First-principles data

* PuOsB4 (No. 65), B_i (q = 0), 24-atom simulation cell, with respect to the elemental phases: hybrid DFT (HSE06) (remark: not the ground state; doubtful: it includes the strain energy of another functional's geometry) E_form 3.90 eV
* ZrNi4Ga (No. 216): SCAN density of states N(E) averaged over approximately E_F ± 0.4 eV 0.786 states/eV per atom
* NbMo2Se2Te4 (P3m1): mBEEF density of states N(E) averaged over approximately E_F ± 0.4 eV 0.519 states/eV per atom
* Ti2Nb2CN3 (P4/mmm), (110) surface, 10.8 Å film: HISS electron work function 2.95 eV
* NaSmTe2 (No. 166), (11-20) surface, 4.5 Å thick layer: DFT-PBEsol net magnetization 1.25 Bohr magnetons per atom
* PtAu2Cu3 (No. 12), O_i (q = 0), 36-atom simulation cell, with respect to the elemental phases: r2SCAN+D3(BJ)-ATM (remark: doubtful: it includes the strain energy of another functional's geometry) E_form 0.74 eV
* ZnWO4 (No. 14), (010) surface, 7.0 Å thick layer: DFT (r2SCAN) E_surf 0.66 J m⁻²
* Ti3Nb2W2N7 (No. 156), Pb_W (site 2 of 2), dopant: Pb, 25%: r2SCAN+SOC density of states N(E) averaged over approximately E_F ± 0.4 eV 0.374 states/eV per atom
* SiSbTe3 (No. 148): HSE12s calculated smallest valence-to-conduction band gap at the same k-point 0.921 eV, hole effective mass (harmonic mean over directions) 0.666 mₑ; vs experiment: band gap 0.6 eV (powder, optical absorption edge)
* YIr6Ge3Si (No. 187): LAK density of states N(E) averaged over approximately E_F ± 0.4 eV 0.315 states/eV per atom
* Mg3IrAu2 (No. 123), (110) surface, 8.8 Å thick layer: MS0 (remark: doubtful) density of states N(E) averaged over approximately E_F ± 0.2 eV 0.441 states/eV per atom
* Sc6Zn5Si (No. 65): DFT (r2SCAN) volume 18.2 Å³/atom
* Cr2ZnC (No. 194), V_Zn (q = 0), cell size N_atoms = 32: DFT-PBEsol density of states N(E) averaged over approximately E_F ± 0.4 eV 0.883 states/eV per atom, degree of spin polarisation around E_F 3.07 %
* YScSe2 (No. 123): HLE17 density of states N(E) averaged over approximately E_F ± 0.4 eV 0.756 states/eV per atom
* TlAgMnSnBr6 (No. 146): DFT (LDA) (remark: doubtful) electron effective mass m* 1.68 mₑ
* CoO8Cl2 (No. 148), 2D form, 2 monolayers: DFT (LDA) (remark: doubtful: the gap is so narrow that the bands may be crossed or inverted) calculated band gap 0.06 eV
* MgTa2Pd9 (No. 123), N_i (q = 0), 24-atom simulation cell, with respect to the elemental phases: MS-PBEl (remark: doubtful: it includes the strain energy of another functional's geometry) E_form 1.55 eV
* AuZn4Ga (No. 123), (110) surface, 9.7 Å thick layer: mTASK electron work function 3.92 eV
* MgPd2Zn (No. 139): DFT (r2SCAN) cell length a 4.157 angstrom, c 6.790 angstrom
* Ba2AuCu (No. 38): DFT (LDA) calculated band gap 0.00 eV
* YRh2Zn4 (No. 136), (100) surface, 14.7 Å thick layer: DFT (LDA) (remark: doubtful: it includes the strain energy of another functional's geometry) E_surf 2.21 J m⁻²
* alpha-CV2, (001) surface, 7.5 Å thick layer: r2SCAN+D3(BJ) E_surf 3.91 J m⁻²
* ScPb2BiO6 (No. 14), (010) surface, 11.7 Å thick layer: DFT (LDA) EA 5.03 eV
* SrCa2ZnN (No. 123), V_Zn (q = 0), 30-atom simulation cell, with respect to the elemental phases: hybrid DFT (HSE06) (remark: doubtful: it includes the strain energy of another functional's geometry) E_form 0.38 eV